KMgAgTe2 in I-4m2
functional: r²SCAN
ρ_calc: 4.556 g/cm³
average nearest-neighbor distance ⟨d_NN⟩: 3.044 angstrom
lattice parameter along the a axis: 4.499 angstrom
cell length c: 15.36 angstrom
avg. NN distance at the K site (8 neighbors): 3.802 angstrom

yttrium monoaluminate perovskite
functional: DD-r2SCANH
calculated E_gap: 8.7 eV

CaTaO3 in Imma
functional: r²SCAN
E_f: -3.1 eV atom⁻¹

triclinic CuAlCOCl4 in #2, -0.5% strain applied along the [100] axis
functional: ωB97X
remark: doubtful: the cell may not be fully relaxed
calculated E_gap: 10.8 eV

trigonal TiV2SiC4 in #156
functional: LDA
average volume per atom: 11 Å^3/atom

orthorhombic ScZnGaIn in #47
functional: mBEEF
DOS near E_F (about ±0.2 eV): 0.305 states/eV per atom
mean Fermi velocity ⟨v_F⟩: 8.258 10⁵ m/s

cubic K2NbRuO6 in #225
functional: GGA-PBEsol
E_f: -2.0 eV atom⁻¹

InSbSSe2 in P3m1
functional: LDA
remark: doubtful: it includes the strain energy of another functional's geometry
E_f: -0.4 eV atom⁻¹

monoclinic Cd3ZnSe3Te in #6
functional: PET-OMat-S (machine-learned potential)
remark: without LO-TO splitting
highest-frequency Γ mode without LO–TO splitting: 195 1/cm

monoclinic SnPbSeTe in #5
functional: GGA-PBEsol
average volume per atom: 30 Å^3/atom

CaY2O4 in Cmcm
functional: r2SCAN+D3(BJ)
average volume per atom: 14 Å^3/atom

tetragonal Y2CuZnP2O2 in #115, using the Y2CuZnAs2O2 cell parameters
functional: PBEsol+U
DOS near E_F (about ±0.2 eV): 0.205 states/eV per atom

rhombohedral AlBN2 in #160, -0.75% strain applied along the [0001] axis
functional: AM05
calculated E_gap: 2.9 eV

trigonal Hf3Pt2SSe9 in #156
functional: OFR2
calculated E_gap: 0.4 eV

Hf2MoIn in P4/mmm, at 2 GPa
functional: HSE06
calculated E_gap: 0.0 eV

orthorhombic indium monoantimonide in #63, +3.6% biaxial (010) strain at constant perpendicular cell length
functional: HSE06
calculated E_gap: 0.0 eV
measured: unstrained InSb (zincblende, F-43m): band gap 0.18 eV (298 K)

Sc2AlO in P63/mmc
functional: HSE12s
calculated E_gap: 0.0 eV

hexagonal TaTi3C2N2 in #187
functional: r²SCAN
DOS near E_F (about ±0.2 eV): 0.366 states/eV per atom

hexagonal CaCdAsH in #186, +0.5% strain applied along the [11-20] axis
functional: r²SCAN
E_strained − E_unstrained: 0.131 meV per atom
longitudinal stress in uniaxial tension (+) or compression (−): 0.415 GPa

trigonal ScAgTe2 in #164
functional: BEEF-vdW
E_f: -0.8 eV atom⁻¹

tetragonal La2RhAuC in #123
functional: HSE12+SOC
average volume per atom: 22 Å^3/atom

rhombohedral tellurium(VI) oxide in #167, +0.8% strain applied along the [0001] axis
functional: r2SCAN+D3(BJ)
calculated E_gap: 2.0 eV
measured: unstrained TeO3 (R-3c): optical gap 3.1 eV (at an unstated temperature, by diffuse reflectance)

cubic PdGaSn in #216
functional: HSE03
DOS near E_F (about ±0.2 eV): 0.307 states/eV per atom
mean Fermi velocity ⟨v_F⟩: 11.71 10⁵ m/s
Hill shear modulus: 24.02 GPa
aggregate Young's modulus Y (VRH): 66.15 GPa
C11: 116.6 GPa
C12: 76.38 GPa

tungstenite (tungsten(IV) sulfide) in #194
functional: rev-vdW-DF2
average volume per atom: 18 Å^3/atom
measured: volume 17.68 Å³/atom (diffraction)

orthorhombic Ti3Ta in #63
functional: GGA-PBEsol
intrinsic resistivity at 300 K: 68 μΩ·cm

tetragonal WRuCu2 in #139
functional: HSE06
DOS near E_F (about ±0.2 eV): 0.393 states/eV per atom
mean Fermi velocity ⟨v_F⟩: 6.767 10⁵ m/s

cubic germanium(II) telluride
functional: LDA
average volume per atom: 25 Å^3/atom
measured: volume 27.16 Å³/atom (diffraction)

rhombohedral Sn2Cd2SeTe3 in #160
functional: r2SCAN+rVV10+SOC
remark: doubtful: it includes the strain energy of another functional's geometry
E_f: -0.4 eV atom⁻¹

tetragonal NbTa3 in #131
functional: r2SCAN+SOC
DOS near E_F (about ±0.2 eV): 0.924 states/eV per atom

TaCoSi in Cmcm
functional: GGA-PBEsol
compression modulus: 250 GPa

tetragonal YZnIn5 in #123
functional: HSE06
calculated E_gap: 0.0 eV

LiPd2In in Fm-3m
functional: HSE06
frequency of the lowest Γ-point optical mode (negative values denote imaginary frequencies): 116.7 1/cm